{"formula": "Ba2TiSi2O8", "sg": "P4bm", "case": "+1.5% biaxial strain in the (001) plane", "xc": "r2SCAN", "average volume per atom [Å3/atom]": 15, "expt.": "unstrained Ba2TiSi2O8 (P4bm): volume = 14.55 Å³/atom (diffraction)"}
{"formula": "Co7Rh3", "sg": "P3m1, no. 156", "case": "under biaxial strain of -2% in the (0001) plane", "xc": "PET-OMat-S (machine-learned potential)", "average volume per atom [Å3/atom]": 12}
{"formula": "InGaSeTe", "sg": "P3m1", "xc": "PBE+D3(BJ)", "average volume per atom [Å3/atom]": 30}
{"formula": "O6PbSnSr2", "sg": "C2/m, no. 12", "xc": "MACE-MPA-0 (machine-learned potential)", "average volume per atom [Å3/atom]": 15}